Computed values

NaYAgIn, (110) film, about 8 Å thick, with Cd for the outermost In
functional: GGA-PBE
DOS near EF (about ±0.2 eV): 0.808 states/eV per atom

MoSi2-type Zr2Pd in I4/mmm, (100) surface, 8.3 Å film
functional: EAM (force field)
surface energy: 1.65 J m-2

NbSi3C4 in R3m, (11-20) surface, 4.7 Å film
functional: r²SCAN
average nearest-neighbor distance: 1.847 Å
slab thickness between the outermost nuclei: 3.312 Å
minimum distance between any two atoms: 1.786 Å

LiFe6SiGe3 in R3m, rhombohedral
functional: GGA-PBEsol
theoretical density: 7.310 g/cm^3
average nearest-neighbor distance: 2.408 Å
a: 4.928 Å
unit cell dimension c: 19.05 Å
average bond length from Ge to its 6 closest atoms: 2.456 Å
average bond length from Si to its 6 closest atoms: 2.429 Å

TiNbAlC (11-20) in P63mc, hexagonal, thickness t = 4.6 Å
functional: GGA-PBE
DOS near EF (about ±0.2 eV): 0.710 states/eV per atom

MoPBr in R3m, sheet, 1 layer
functional: r²SCAN
remark: doubtful: it includes the strain energy of another functional's geometry
ΔHf: -0.23 eV per atom

CrSi2-type tantalum digermanide (0001), thickness t = 4.5 Å
functional: r²SCAN
electron work function: 4.33 eV

CuPt-ordered InGaSb2 (11-20), thickness t = 6.8 Å
functional: HSE
E_vac − E_CBM: 4.29 eV

Ge2SbAsTe5 in P3m1, neutral Te vacancy (next to 3 Ge and 3 Sb), 36-atom cell
functional: rev-vdW-DF2
mean outward NN displacement Δr around the defect: -0.079 Å
maximum atomic displacement in the host lattice: 0.218 Å

TaNb3N4 in Cm, monoclinic, V_N^{0} defect (next to 4 Nb and 2 Ta), supercell size: 24 atoms
functional: r²SCAN
mean outward NN displacement Δr around the defect: 0.017 Å
maximum atomic displacement in the host lattice: 0.022 Å

tetradymite-type Bi2Se2Te, nanosheet, 3L
functional: PET-OMat-S+D3(BJ) (machine-learned potential)
energy of cleavage: 0.35 J m-2

PtGa2 in I4/mmm, tetragonal, Zn_Ga defect, doped with 25% zinc and biaxially strained by -0.8% in the (001) plane
functional: GGA-PBE
DOS near EF (about ±0.4 eV): 0.376 states/eV per atom

ZrTiSi2 in Pmc21, (010) surface, 5.1 Å film
functional: GGA-PBEsol
electron work function: 3.98 eV

TaNbCo4 in F-43m, neutral Co-on-Ta antisite, 24-atom cell, from the pure elements
functional: GGA-PBEsol
energy of formation: 0.75 eV

chalcopyrite zinc tin antimonide (110), thickness t = 8.9 Å
functional: r²SCAN
E_vac − E_CBM: 4.48 eV

AlBP2 in Cm, monoclinic
functional: PET-OMat-S (machine-learned potential)
average volume per atom: 16.1 Å^3/atom

Si3C2Ge (110) in C2221, orthorhombic, thickness t = 9.1 Å
functional: HSE06@PBE
calculated band-gap energy: 0.95 eV

GaAl2AsSb2 in Imm2, (010) surface, 12.7 Å film
functional: PET-MAD-S 1.6 (machine-learned potential)
surface energy: 0.67 J m-2

Ga3NP2 in P3m1, trigonal, C_N defect, 1/4 substitution
functional: GGA-PBEsol
substitution energy E_sub: 1.78 eV

D022 vanadium trialuminide (100), thickness t = 3.8 Å
functional: r²SCAN
electron work function: 4.46 eV

GaS (gallium(II) sulfide), Fe_Ga defect in a sheet, 1/18 substitution
functional: GGA-PBE
maximum local spin moment: 3.362 μB

Y4InN5 (010) in Immm, orthorhombic, thickness t = 9.7 Å
functional: optB88-vdW
valence band maximum below the vacuum level: 3.75 eV

HfTeSe in P3m1, trigonal
functional: PBE+D3(BJ)
DOS near EF (about ±0.4 eV): 0.222 states/eV per atom

PtIn2 in Fm-3m, (111) surface, 7.5 Å film
functional: GGA-PBEsol
electron work function: 4.00 eV

Pb3SiC2 in P3m1
functional: rev-vdW-DF2
calculated band-gap energy: 0.00 eV

BiInSe3 in P21/m, monoclinic, nanosheet, 2L
functional: PBE+D3(BJ)
valence band maximum below the vacuum level: 5.63 eV

MoSSe in P63mc, sheet, 1 layer
functional: DFT-LDA
remark: doubtful
E_vac − E_CBM: 3.65 eV

B3 magnesia
functional: GW (G0W0@PBEsol)
calculated band-gap energy: 5.77 eV
experiment: MgO (Fm-3m): band gap = 7.8 eV

theta-aluminum oxide, V_Al^{0} defect (6-fold site), supercell size: 30 atoms
functional: HSE06+D3(BJ)
calculated largest energy gap near the Fermi level: 4.830 eV
calculated gap between the highest occupied and lowest unoccupied levels: 0.811 eV
total magnetic moment per cell: 3 μB
maximum local spin moment: 0.645 μB
experiment: undoped Al2O3 (θ, C2/m): band gap = 7.4 eV

RuCu2Al6 in P-3m1, trigonal, Mn_Cu defect, 1/8 substitution
functional: GGA-PBEsol
DOS near EF (about ±0.4 eV): 0.434 states/eV per atom
degree of spin polarisation around EF: -1.65 %
total magnetic moment per cell: 2.238 μB
maximum local spin moment: 2.042 μB

Na2PS3 in C2/m, monoclinic, P_i^{0} defect, 36-atom host supercell, chemical potentials taken from the elemental phases
functional: PBE+D3
remark: doubtful: it includes the strain energy of another functional's geometry
energy of formation: 3.23 eV

MoCrB2 in I41md, (110) surface, 4.3 Å film
functional: GGA-PBE
remark: doubtful
DOS near EF (about ±0.2 eV): 0.646 states/eV per atom